First-principles data

A15 Mo3Si in Pm-3n was studied in r2SCAN, where its cohesive energy E_coh equals 5.72 eV atom⁻¹. Within HSEsol, Ru2VGe in Fm-3m is found to have a volume of 13.0 Å³/atom. Within LAK, barium vanadium oxide (BaV6O11) in P6_3/mmc is found to have a net spin moment of 0.56 μ_B/atom. As measured, CdCr2S4 (Fd-3m) has a static permittivity of 9.66 (spinel, 79 K). spinel CdCr2S4 in Fd-3m was studied in PBEsol+U (remark: on the crystal relaxed again in that, with a U of 2.8 eV on Cr), where its static relative permittivity equals 11.6. When HgIn2Te4 (I-42m) is measured, the C11 is 43.1 GPa (defect stannite, single crystal, 77 K, ultrasonic), the C12 is 25.4 GPa (defect stannite, single crystal, 77 K or room temperature, ultrasonic pulse superposition) and the C13 is 21.8 GPa (defect stannite, single crystal, 77 K or room temperature, ultrasonic pulse superposition). defect stannite HgIn2Te4 was studied in r2SCAN+D4, where its isotropic modulus of rigidity equals 14.7 GPa, its isotropic modulus of elasticity E equals 37.7 GPa, its ν_iso equals 0.281, its elastic modulus C11 equals 41.8 GPa, its elastic modulus C12 equals 27.2 GPa and its elastic modulus C13 equals 20.7 GPa. When LiGaTe2 (I-42d) is measured, a = 6.338, c = 11.701 Å (chalcopyrite, 300 K, powder XRD). chalcopyrite LiGaTe2 in I-42d was studied in rVV10, where its a-axis length equals 6.383 Å and its lattice parameter c equals 12.067 Å. Within r2SCANh, ZrIrSn in P-62c is found to have a formation enthalpy of -0.91 eV atom⁻¹. Heusler Ni2HfGa was studied in BLYP, where its net spin moment equals 0.00 μ_B/atom.